We ran r²SCAN+D3 on orthorhombic Cd(OH)2·H2O in Pmn21 and found that its calculated minimum direct band gap is 3.00 eV.
We ran PBE on the (111) face of L10 TiIr and found that its E_surf is 2.19 J/m².
When KHSO4 in P1 is calculated with r2SCAN, the optical dielectric constant calculated with r2SCAN is 2.25.
When tetragonal Ba4Cu3CrO8 in P42/mmc is calculated with r²SCAN+U, the volume is 15.3 Å³/atom.
We ran r2SCAN on CsCr5Se8 in C2/m (remark: the magnetic order is undecided) and found that its site magnetic moment (max.) is 2.99 Bohr magnetons, its net magnetization is 0.55 T and its energy by which FM order is favored over the best competing order is 2.7 meV per magnetic atom.
We ran PBE on Mg2Pt3Al in P4/mmm and found that its calculated density is 11.77 g/cm^3, its decomposition energy ΔEd (compound minus competing phases) is -10 meV per atom, its atomization energy per atom is 4.76 eV atom⁻¹ and its total density of states (TDOS) at EF is 0.30 per eV per atom.
When orthorhombic ZnFeO2 in Fdd2 is calculated with r²SCAN+U+rVV10, the site magnetic moment (max.) is 3.28 Bohr magnetons, the net magnetization is 0.00 T and the energy by which FM order is favored over the best competing order is -73 meV per magnetic atom.
We ran r²SCAN+U on Ca3Co2O6 in C2/c (remark: the magnetic order is undecided) and found that its net magnetization is 0.38 T. Experimentally, Ca3Co2O6 (Ca3Co2O6-type chain structure, R-3c) has a saturation moment per atom of 0.4364 μB (magnetization).